Simulation summary

Ge3 Si2 Sn1(010) surface (Imm2, #44) (slab thickness 12.1 Å, H-passivated) was studied in DFT (PBE), where its EA equals 3.57 eV.

Within DFT (PBE), As1 Ga1 In2 P2(100) surface (Imm2, #44) (6.2 Å slab) is found to have an EA of 4.54 eV.

Within r2SCAN meta-GGA, the (0001) surface of hexagonal La2O3 (P-3m1) (6.0 Å film) is found to have an EA of 1.39 eV. In experiments on La2O3 (P-3m1), the electron affinity is 1.9 eV.

Within HSEsol, the (11-20) surface of GaAlAsSb (P3m1) (8.4 Å film) is found to have an EA of 3.88 eV.

S2 Se1 Zn3(010) surface (Imm2, #44) (11.6 Å slab) was studied in PBEsol+D3(BJ), where its EA equals 3.64 eV.

Within HSE06@PBE, a two-dimensional (2D) nanosheet of Hf3 S5 Se1 (R3, #146) (1-layer slab) is found to have an EA of 4.68 eV.

alpha-ThSiO₄(110) surface (12.6 Å slab) was studied in HSE06 hybrid DFT, where its EA equals 2.22 eV.

Within DFT (PBEsol), Cd1 Na2 S4 Sn1(001) surface (I-42m, #121) (9.9 Å slab) is found to have an EA of 5.70 eV.

beta-Ga₂O₃(100) surface (C2/m, #12) (18.2 Å slab) was studied in DFT (PBE), where its EA equals 4.99 eV. Experimentally, it has an electron affinity of 4 eV (single crystal, (100) face, photoemission spectroscopy).

N3 Sc2 Y1(010) surface (C2/m, #12) (9.9 Å slab) was studied in RPBE, where its EA equals 1.71 eV.

Within PBE+D3(BJ), a two-dimensional (2D) nanosheet of Bi1 Sb1 Te3 (remark: doubtful) is found to have an EA of 4.53 eV.

Within DFT (PBEsol), alpha′-Ga₂S₃(010) surface (Cc, #9) (13.1 Å slab) is found to have an EA of 4.49 eV.

Within DFT-LDA, the (0001) surface of geikielite (MgTiO₃) (R-3, #148) (13.9 Å slab) is found to have an EA of 2.48 eV.

alpha-quartz GeO₂(0001) surface (9.5 Å slab) was studied in DFT (PBE), where its EA equals 4.87 eV.

Within PBE+D3(BJ), a two-dimensional (2D) nanosheet of I1 O1 Y1 (P4/nmm, #129) (2L) is found to have an EA of 2.76 eV.

Within DFT-LDA, a two-dimensional (2D) nanosheet of S1 Se1 Zr1 (P3m1, #156) (5L) (remark: doubtful) is found to have an EA of 5.71 eV.